First-principles data

Formula; Space group; System; Method; Remark; Result; experimental value
TaNb2N3; P-6m2; neutral Ta vacancy, 24-atom cell, from the pure elements; MACE-MPA-0 (machine-learned potential); -; defect formation enthalpy ΔHf 2.44 eV; -
monoclinic Ti4N4SO; Cm; -; MACE-MPA-0 (machine-learned potential); -; cell volume per atom 17.8 Å^3/atom; -
chalcopyrite InAgSe2; I-42d; -; SevenNet-0 (machine-learned potential); -; formation energy per atom -0.43 eV/atom; formation enthalpy = -241.8 kJ/mol
monoclinic ordered Hf0.5Zr0.5S2; C2/m; nanosheet, 2 layers; r2SCAN+D3(BJ); -; E_vac − E_VBM 6.72 eV; -
NiBr2; R-3m; sheet, 3 layers; r2SCAN+rVV10; -; calculated energy band gap 1.70 eV; NiBr2 (R-3m): band gap = 3.4 eV (film, 1 layer, 6 K, constant-current STS)
tetragonal ZnBaAsF; P4/nmm; neutral V_{Zn} defect, 32-atom cell, from the pure elements; r²SCAN; -; defect formation enthalpy ΔHf 1.93 eV; -
orthorhombic Zr2HfGeO8; Pmmm; -; r²SCAN; doubtful: it includes the strain energy of another functional's geometry; formation energy per atom -3.23 eV/atom; -
trigonal ordered Cd0.5Zn0.5O; P3m1; neutral V_{O} defect (next to 1 Cd and 3 Zn), 36-atom cell; HSE06@PBE; -; "calculated largest Eg near the Fermi energy 1.171 eV; calculated energy of the lowest unoccupied state relative to the highest occupied state 1.171 eV"; -
GaS; -; Se_{S} defect in a sheet, 1 in 18; MACE-MPA-0 (machine-learned potential); -; substitutional energy 0.17 eV; -
trigonal ordered Bi2Se0.5S0.5; P-3m1; -; PBE+D3(BJ); -; electronic density of states near the Fermi level (within about 0.4 eV) 0.415 states/eV per atom; -
SnGeO4; Cmmm; (010) surface, 13.1 Å film; r²SCAN; -; calculated energy band gap 1.44 eV; -
In2TaVO8; Amm2; -; GGA-PBEsol; -; calculated energy band gap 3.05 eV; -
NaCl-type NaH; -; (001) surface plane, 16.8 Å film; WC; -; E_vac − E_CBM 0.87 eV; -
monoclinic LuLa3O6; Cm; -; GGA-PBE; doubtful; orientationally averaged effective hole mass (harmonic average) 1.341 mₑ; -
trigonal Sn2S2SeTe; P3m1; Bi_{Sn} defect (next to 3 Se and 3 Te), under -0.75% of biaxial strain in the (0001) plane (on the ordered crystal's own axes), 25% Bi; r2SCAN+rVV10; -; electronic density of states near the Fermi level (within about 0.4 eV) 0.269 states/eV per atom; -
Al3GaN4; Pm-3m; neutral Ga-on-Al antisite, 32-atom cell; GGA-PBEsol; -; "mean outward NN displacement Δr around the defect 0.034 Å; maximum host-atom displacement 0.036 Å"; -